First-principles data

DD-r²SCANH predicts that KAlSeTe (I212121) (+3.6% uniaxial strain along [010], other dimensions held) has a calculated E_gap of 3.99 eV. Experimentally, Co0.75Mn0.25 (alloy, Fm-3m) has an ordered moment of 0.6 μB (for Co, average moment). HSE06 gives MnCo3 (Pm-3m, No. 221) a density of states within about 0.2 eV of the Fermi energy of 0.278 states/eV per atom, a spin polarisation near the Fermi level of -26.00 % and a max. atomic spin moment ms of 3.954 μB.